Crystal  Space group  System  Theory  Remark  Result  experiment
La3FeO6  Cmc21  -  GW (G₀W₀@r²SCAN)  -  median energy of optical transitions 10.84 eV  -
calcium ferrite-type CaAl2O4  Pnma  -  PBEsol  -  electron effective mass 0.84 m_0  -
y-yttrium pyrosilicate  -  +1% biaxial strain in the (001) plane  r²SCAN  -  electron effective mass 0.49 m_0  -
BeCu2SnSe4  No. 39  -  PBEsol  doubtful: it relaxed to a cell whose proportions differ from the given one's by over 8%  calculated energy gap 0.00 eV  -
IrMn3Ag2  No. 6  -3% biaxial strain in the (001) plane  PBEsol  -  longest Ir–X distance (X = first-shell neighbor) 3.034 Å; ε_⊥ (normal to the (001) plane) 4.488 %  -
AsNO  I212121  -  HSE06  -  electron effective mass 0.49 m_0  -
Ba4CuAuSb2  P4/mmm  on the lattice of Ba4CuAuAs2  HSE06  -  average distance from each atom to its closest neighbor 3.449 Å; mean distance d_avg of the 8 nearest atoms from the Sb site 3.450 Å  -
Ta7Co  No. 200  -  MACE-MPA-0 (machine-learned potential)  -  ΔE_f 0.01 eV per atom  -
HfCuSn  P63/mmc  -  r²SCAN+rVV10  -  cell volume per atom 17.9 Å^3/atom  -
Mn2GeBr6  No. 12  -  optB88-vdW+U  -  largest single-site spin moment (m_max) 4.605 Bohr magnetons  -
Ag5Cu3  No. 38  -0.8% uniaxial strain along [010]  PBEsol  doubtful  strain energy 0.364 meV/atom  -
C4H6N4O4  R-3  -  MACE-MPA-0+D3(BJ) (machine-learned potential)  doubtful: it relaxed to a cell whose proportions differ from the given one's by over 8%  cell volume per atom 10.0 Å^3/atom  volume 9.41 Å³/atom (293 K, diffraction)
CaAuBi  P63mc  -1.5% biaxial strain in the (0001) plane  r²SCAN  -  average DOS within approximately ±0.2 eV of the Fermi level 0.141 states/eV per atom; strain energy 5.359 meV/atom; average in-plane stress (tensile positive) -2.247 GPa  -
Ru7Co  No. 225  -0.8% biaxial strain in the (001) plane  PET-OMat-S (machine-learned potential)  -  strain energy 2.312 meV/atom; average in-plane stress (tensile positive) -3.493 GPa  -
CsBrF2  No. 166  -  r²SCAN  doubtful  m_h* (harmonic average over directions) 3.555 m_0  -
Rb2AuI3Br2  No. 2  -  HSE06  -  ΔE_f -1.01 eV per atom  -